Computed values

With HSE12, we obtain for B2GaIn4P7 (Imm2, No. 44) (+3% (010) biaxial strain, out-of-plane dimension fixed) a theoretical band-gap energy of 1.4 eV.

With SG4, we obtain for Al3NbRu4 (Cmmm, No. 65) (remark: doubtful) an electronic DOS in a window of about ±0.4 eV centered on the Fermi energy of 0.557 states/eV per atom.

With r2SCAN+rVV10, we obtain for CO2 (R-3m) (at 1.5 GPa) a 50th-percentile optical transition energy of 10.11 eV.

With r²SCAN, we obtain for BaWSe3 (Pm-3m) (remark: without LO-TO splitting) a highest optical phonon frequency at Γ of 213 cm-1.

With GGA-PBEsol, we obtain for GeNi3PtSi (P-6m2, No. 187) (lattice parameters set to CoNi3SiGe values) a reflectivity at 589 nm of 48.86 %, a real refractive index (589 nm) of 2.430, a 589 nm extinction coefficient of 2.691, a real refractive index (193 nm) of 2.042 and a 193 nm extinction coefficient of 1.885.

With r2SCAN+rVV10, we obtain for BiI6KMg (P312, No. 149) (+0.5% equibiaxial strain in (0001)) a ΔE vs. the undeformed cell of 0.193 meV/atom and an avg. in-plane stress (+ = tension) of 0.158 GPa.

With r²SCAN, we obtain for CoCu6 (Fmmm, No. 69) a lattice parameter a of 2.781 Å, a cell length b of 4.038 Å, a c lattice constant of 28.49 Å, a calculated density of 9.138 g/cm³ and an average nearest-neighbor distance ⟨d_NN⟩ of 2.452 Å.

Calculations on Mg2CoAl (P63/mmc) (on the lattice of Mg2PtAl) with GGA-PBEsol yield an electronic DOS in a window of about ±0.2 eV centered on the Fermi energy of 0.842 states/eV per atom, a VRH shear modulus G of 30.18 GPa, an E_VRH of 77.05 GPa, an elastic modulus C11 of 103.7 GPa, an elastic modulus C12 of 49.83 GPa and an elastic modulus C13 of 35.54 GPa.

With GGA-PBEsol, we obtain for Ge2IrPtSi2 (R-3m, No. 166) (+2.4% (0001) biaxial strain, out-of-plane dimension fixed) an electronic DOS in a window of about ±0.2 eV centered on the Fermi energy of 0.234 states/eV per atom and an avg. in-plane stress (+ = tension) of 7.396 GPa.

With BLYP, we obtain for CW (P63/mmc, No. 194) (remark: doubtful) an average Fermi velocity of 3.350 10⁵ m/s.

Calculations on CsHPb (P21/m, No. 11) with PET-MAD-S 1.6 (machine-learned potential) yield a volume of 36 Å^3/atom.

With rVV10, we obtain for Mo2Te6W (C2/m, No. 12) (+2.4% equibiaxial strain in (001)) (remark: doubtful: the average over energy may be far from the value at the Fermi level itself, and can even change the other way) an electronic DOS in a window of about ±0.2 eV centered on the Fermi energy of 0.587 states/eV per atom.

With r2SCAN+rVV10, we obtain for F4In2Pb (I4/mmm, No. 139) a directional harmonic mean hole mass ⟨1/m_h*⟩⁻¹ of 1.787 m_0 and a 50th-percentile optical transition energy of 3.563 eV.

With r²SCAN, we obtain for CuLa2O6Pd (R-3, No. 148) (+1% equibiaxial strain in (0001)) an electronic DOS in a window of about ±0.2 eV centered on the Fermi energy of 0.420 states/eV per atom, a ΔE vs. the undeformed cell of 1.994 meV/atom and an avg. in-plane stress (+ = tension) of 2.775 GPa.

Calculations on Br6FeNaRb2 (Immm, No. 71) (++− spin pattern) with B3LYP yield a theoretical band-gap energy of 2.5 eV.

Calculations on Pt2Si6Ti (P-3m1, No. 164) (lattice parameters set to TiNi2Si6 values) with LAK yield an electronic DOS in a window of about ±0.2 eV centered on the Fermi energy of 0.355 states/eV per atom.

With DFT-LDA, we obtain for InSbS2 (R3m) a CBM effective mass of 0.26 m_0.

With GGA-PBEsol, we obtain for MgTi2O4 (Cmcm) (-3% biaxial strain in the (001) plane) a theoretical band-gap energy of 0.0 eV.

With GGA-PBEsol, we obtain for As2Ga5N3 (C2, No. 5) an onset of the high-absorption region (α ≥ 10/μm) of 2.126 eV, a reflectivity at 589 nm of 34.76 %, a real refractive index (589 nm) of 3.819, a 589 nm extinction coefficient of 0.435, a real refractive index (193 nm) of 2.057 and a 193 nm extinction coefficient of 2.390.

With HSE, we obtain for AlB3As4 (R3m) (+1% uniaxial strain along [1-100]) a lattice parameter a of 3.536 Å, a c lattice constant of 35.23 Å, a calculated density of 4.717 g/cm³, an average nearest-neighbor distance ⟨d_NN⟩ of 2.108 Å, a shortest As–neighbor distance in the first coordination shell of 2.069 Å and a longest As bond length in the first coordination shell of 2.309 Å.

Calculations on InSb2Se4 (C2/m, No. 12) (C2/m configuration, 47% heteroatomic pairs) with MACE-MPA-0 (machine-learned potential) (remark: doubtful: it includes the strain energy of another functional's geometry) yield an E − E(C2/m order, 40% unlike pairs) of 14.18 meV/atom.

Calculations on Co4Ni3Pd (P-6m2, No. 187) with GGA-PBEsol yield a magnetization M of 1.1 μB per atom.

With HSE06+D3, we obtain for AgCN (R3m, No. 160) (remark: doubtful: it relaxed to a cell whose proportions differ from the given one's by over 8%) a theoretical band-gap energy of 4.7 eV.

With DFT-LDA, we obtain for Fe6Ga2N (P4/mmm, No. 123) a magnetization M of 1.0 μB per atom.

Measurements on MnNi (Pm-3m) find a volume of 13.23 Å³/atom (diffraction). With OFR2, we obtain for B2 MnNi (Pm-3m, No. 221) a volume of 12 Å^3/atom.

With MACE-MPA-0 (machine-learned potential), we obtain for C2HfMo2 (R-3m, No. 166) a volume of 12 Å^3/atom.

Calculations on Fe2AlB2 (Cmmm) (+2.4% uniaxial strain along [100]) with CHGNet 0.3.0 (machine-learned potential) yield a ΔE vs. the undeformed cell of 2.325 meV/atom and a σ (uniaxial, tension positive) of 3.244 GPa.

Calculations on NaRhSe2 (R-3m, No. 166) with PET-OMat-S (machine-learned potential) yield a minimum optical phonon frequency ω_min at the Γ point (imaginary modes negative) of 106.3 cm-1.

With Stillinger-Weber (force field), we obtain for Hg2Cd4S3Se3 (P3m1) a minimum optical phonon frequency ω_min at the Γ point (imaginary modes negative) of 31.29 cm-1.

With M06-2X, we obtain for Mg2Mn2S3Se (Cm) (+3% uniaxial strain along [001]) a theoretical band-gap energy of 5.0 eV.

Calculations on Si5Ge4Sn (Imm2) (at 6 GPa) with r²SCAN yield a volume of 21 Å^3/atom.

Calculations on Al3PtTi2 (P63/mmc, No. 194) (+1% equibiaxial strain in (0001)) with GGA-PBEsol yield an electronic DOS in a window of about ±0.4 eV centered on the Fermi energy of 0.968 states/eV per atom, a spin polarization near E_F of -2.64 %, a largest local magnetic moment (spin contribution) of 0.167 Bohr magnetons, a ΔE vs. the undeformed cell of 2.490 meV/atom and an avg. in-plane stress (+ = tension) of 2.537 GPa.